formula; symmetry; system; method; remark; result; lab value
hcp Mg; P63/mmc; +1.5% biaxial strain in the (10-10) plane; DFT (PBEsol); "doubtful; without LO-TO splitting"; highest optical phonon frequency at Γ 242 cm⁻¹; unstrained Mg (hcp, P63/mmc): highest zone-centre phonon = 7.23 THz, or 241 cm⁻¹ (290 K, Γ3+ mode, from force-constant fit to measured phonon data)
defect chalcopyrite CdGa2Se4; No. 82; -; DFT-LDA; -; cell volume per atom 24.2 A^3/atom; volume = 25.28 Å³/atom (diffraction)
vacancy-ordered double perovskite Br6Rb2Te; -; -; HSE06@PBE; -; calculated min. direct gap 2.825 eV; -
antiperovskite CMgNi3; -; (001) plane strained biaxially by -1%; MACE-MPA-0 (machine-learned potential); -; "strain energy Es 2.476 meV per atom; average in-plane stress (tensile positive) -3.637 GPa"; -
ordered Sc0.5In0.5N; No. 166; (10-10) plane strained biaxially by +1.2%; MACE-MPA-0 (machine-learned potential); -; cell volume per atom 12.4 A^3/atom; -
L10 GaTi; No. 123; -; DFT (r2SCAN); -; cell volume per atom 15.4 A^3/atom; -
α-GeTe; R3m; -; DFT (PBEsol); -; calculated Eg 0.34 eV; optical gap = 0.8 eV (crystalline, approximate absorption edge, probably Burstein-shifted above the true gap)
rutile O2Sn; No. 136; (001) plane strained biaxially by +2.25%; DFT (PBE); -; "orientationally averaged effective hole mass (harmonic average) 1.506 mₑ; strain energy Es 9.780 meV per atom; average in-plane stress (tensile positive) 5.550 GPa"; -